Calculated properties

- tetragonal Hf1 Ir2 Y1 (space group P4/mmm, No. 123), (110) facet, 4.5 Å thin film: PET-OMAD-S (machine-learned potential) surface energy per unit area 1.49 J/m²
- tetragonal Ca1 P2 Pt7 Sb2 (space group I4/mmm, No. 139), neutral antimony antisite on the platinum site (6-fold site), pure-element reservoirs, 24-atom supercell: DFT-PBEsol defect formation energy 1.98 eV
- tetragonal Nd1 Ni2 Sb2 (space group P4/nmm, No. 129), (100) facet, 4.4 Å thin film: PBEsol+SOC average DOS within approximately ±0.2 eV of the Fermi level 1.304 states/eV per atom, highest spin magnetic moment among all atomic sites 3.043 μ_B, largest magnitude of the atomic orbital moment μL 2.081 μ_B
- UFe2Si2 (space group I4/mmm), (100) surface, 7.8 Å film: vdW-DF-cx+SOC (remark: doubtful: it includes the strain energy of another functional's geometry) surface energy per unit area 2.71 J/m²
- YTiNbIr2 (space group I-4m2), (100) surface, 4.3 Å film: DFT (LDA) electron work function 4.16 eV
- CaInBr3 (space group Cmcm), (010) surface, 13.8 Å film: DFT-r2SCAN theoretical bandgap 3.21 eV
- monoclinic Al1 O4 Ru1 (space group P21/c, No. 14), sulfur incorporated on the oxygen sublattice (next to 2 Al and 1 Ru), on 1 of 24 sublattice sites: DFT-r2SCAN (remark: doubtful: the cells may be in different spin or electronic states, so their differences needn't come from the stated change) average DOS within approximately ±0.4 eV of the Fermi level 0.219 states/eV per atom, spin polarisation of the electronic states near the Fermi level -16.14 %, net spin magnetic moment per cell 6.019 μ_B, highest spin magnetic moment among all atomic sites 1.617 μ_B
- monoclinic Hf5 N5 Zr1 (space group C2/m, No. 12), neutral hafnium vacancy (site 1 of 3), pure-element reservoirs, 44-atom supercell: DFT-HSE06 (remark: doubtful: it includes the strain energy of another functional's geometry) defect formation energy 2.23 eV
- tetragonal Ba1 Li2 Si1 Te4 (space group I-42m, No. 121), (100) facet, 7.5 Å thin film: DFT-r2SCAN ionisation energy 5.85 eV
- KNaZn3O4 (space group Cm), neutral O vacancy (next to 2 Na and 2 Zn), 27-atom cell, from the pure elements: DFT-PBEsol defect formation energy 4.03 eV
- Sc4Ti4Si3Ge (space group I4mm): DFT-r2SCAN average DOS within approximately ±0.4 eV of the Fermi level 0.799 states/eV per atom, E_mix (ref. ScTiSi and ScTiGe, both P4/nmm) -0.129 meV/atom
- monoclinic Ag2 Au3 In2 (space group C2/m, No. 12), (100) facet, 5.9 Å thin film: DFT-r2SCAN theoretical bandgap 0.00 eV
- monoclinic Cd2 Cu1 In1 Se4 (space group Cm, No. 8), (010) facet, 6.3 Å thin film: HISS theoretical bandgap 1.80 eV; vs lab value: bulk Cd2 Cu1 In1 Se4 (alloy, F-43m): band gap = 1.05 eV
- cubic Br6 Cs2 Tc1 (space group Fm-3m, No. 225): DFT (LDA) average DOS within approximately ±0.2 eV of the Fermi level 1.470 states/eV per atom
- monoclinic Al3 S6 Y2 (space group C2, No. 5): DFT-PBEsol theoretical bandgap 0.00 eV
- NaCl-type cadmium(II) selenide, zirconium incorporated on the cadmium sublattice, on 1 of 27 sublattice sites: DFT-r2SCAN energy of substitution -2.18 eV
- tetragonal Ag9 Ga1 In2 (space group P4/mmm, No. 123), neutral silver antisite on the indium site, pure-element reservoirs, 24-atom supercell: DFT-PBEsol defect formation energy 0.13 eV
- tetragonal Mo1 Nb1 Ta2 W2 (space group I4mm, No. 107): N12 E_f -0.10 eV/atom
- trigonal Al2 Ni1 Ti1 (space group P3m1, No. 156): vdW-DF-cx (remark: doubtful: it includes the strain energy of another functional's geometry) E_f -0.21 eV/atom
- cadmium tin diphosphide chalcopyrite, rhenium incorporated on the cadmium sublattice, on 1 of 10 sublattice sites: DFT (LDA) (remark: doubtful) net spin magnetic moment per cell 0.004 μ_B, highest spin magnetic moment among all atomic sites 0.001 μ_B
- Y4Ga2N (space group I4/mmm), (001) surface, 14.8 Å film: DFT (LDA) (remark: doubtful: it includes the strain energy of another functional's geometry) surface energy per unit area 0.82 J/m²
- tetragonal Pb1 Sr3 Te4 (space group P4/mmm, No. 123), (110) facet, 16.4 Å thin film: DFT-HSE06 mean nearest-neighbour (NN) spacing 3.258 Å, extent of the slab's atomic coordinates along the surface normal 13.48 Å, shortest interatomic distance 3.070 Å
- NaAlSe2 (space group I4/mcm), (100) surface, 11.3 Å film: GW (G0W0 from r2SCAN) theoretical direct band gap 4.390 eV
- monoclinic Cu2 K1 P2 Rb3 (space group Pm, No. 6), strontium incorporated on the potassium sublattice, on 1 of 6 sublattice sites: DFT-HSE06 theoretical maximum gap around the Fermi energy 1.654 eV, theoretical electronic gap between occupied and empty levels 0.000 eV
- monoclinic Br1 F2 Na1 Sn1 (space group P21/m, No. 11): rev-vdW-DF2 (remark: doubtful) direction-averaged hole mass mh (harmonic mean) 1.408 m0
- purple gold, slab cut parallel to the (311) plane, roughly 13 angstroms thick: DFT-PBEsol average DOS within approximately ±0.2 eV of the Fermi level 0.445 states/eV per atom
- tetragonal Cr1 Rh1 (space group P4/mmm, No. 123), cobalt incorporated on the rhodium sublattice, on 1 of 16 sublattice sites: DFT (LDA) energy of substitution 0.12 eV
- rhombohedral caesium calcium iodide (space group R-3c, No. 167), neutral iodine self-interstitial, 30-atom host supercell: DD-r2SCANH net spin magnetic moment per cell 1 μ_B
- orthorhombic Cd2 O1 Se1 (space group Cmc21, No. 36), (110) facet, 3.6 Å thin film: DFT-r2SCAN surface energy per unit area 0.33 J/m²
- monoclinic Ag1 Au1 O4 Sr2 (space group C2/m, No. 12), sodium incorporated on the strontium sublattice, on 1 of 6 sublattice sites: r2SCAN+D4+SOC energy of substitution 4.12 eV
- triclinic Cd3 Hg3 Se2 Te4 (space group P1, No. 1), neutral hydrogen interstitial defect, 24-atom host supercell: DFT-PBEsol theoretical electronic gap between occupied and empty levels 0.000 eV
- orthorhombic gadolinium trifluoride (space group Pnma, No. 62): N12 highest spin magnetic moment among all atomic sites 6.787 μ_B